compound, space group, case, method, volume per atom [Å^3/atom], measured
Cr3F7, No. 2, -, r²SCAN+U, 13, -
Ba3FeO4, No. 167, -, r²SCAN+U, 19, -
Au2HgP2, No. 63, -, r²SCAN, 21, -
Ba2BiInS5, No. 36, -, r²SCAN+rVV10, 27, "volume = 27.36 Å³/atom (293 K, diffraction)"
V3AlN, Pm-3m, -, r²SCAN, 12, -
Ba2PdO2Cl2, I4/mmm, -, r²SCAN, 21, -
Th7Ni3, No. 186, -, r²SCAN, 26, volume = 26.23 Å³/atom (diffraction)
As2S3IBr2, No. 1, -, r²SCAN+D4, 32, -
Ti3Fe3C, No. 227, -, r²SCAN, 13, -
GdPdIn, No. 189, -, r²SCAN, 22, -
CoRuP, No. 129, -, r²SCAN+rVV10, 13, -
K3NaFeCl6, No. 12, -, r²SCAN+U+rVV10, 38, "K3NaFeCl6 (R-3c): volume = 25.66 Å³/atom (84 K, diffraction)"
TlSe-type KInS2, No. 140, -, r²SCAN, 26, KInS2 (C2/c): volume = 27.91 Å³/atom (diffraction)
KNiO, No. 12, -, r²SCAN+rVV10, 21, -
Lu2PtGe6, No. 12, spin-restricted, r²SCAN, 19, -
Li7CuO2(O2)4, C2/m, -, GGA-PBE, 9, -
manganese(III) fluoride (MnF3), No. 98, -, r²SCAN+U, 20, MnF3 (C2/c): volume = 12.55 Å³/atom (diffraction)
Ba2PtCl2, No. 164, -, GGA-PBE, 34, -
GdZnSi, No. 109, -, r²SCAN, 20, -
NaLiBe2N2, No. 13, -, r²SCAN+rVV10, 13, -
Er7Ru2Po2, Imm2, -, r²SCAN, 27, -
TlGa2ClF6, No. 7, -, r²SCAN, 15, -
MnFeGa, No. 164, -, GGA-PBE, 12, -
Cs5Zr2I2F11, No. 139, -, r²SCAN, 29, -
C40 tantalum disilicide, No. 180, -, GGA-PBE, 15, volume = 14.47 Å³/atom (diffraction)
Cs3TlSn4, No. 40, -, GGA-PBE, 50, -
MnCo2B, Pnma, -, r²SCAN, 10, -
La12Ni2Sn3, I4/mmm, -, r²SCAN, 32, -
BiHfTaS6, No. 146, -, r²SCAN+rVV10, 23, -
cubic antiperovskite Ba3BiN, -, -, GGA-PBE, 34, -
Ca4BiBr5, No. 12, -, r²SCAN, 34, -
YZnPO, No. 166, -, r²SCAN, 16, -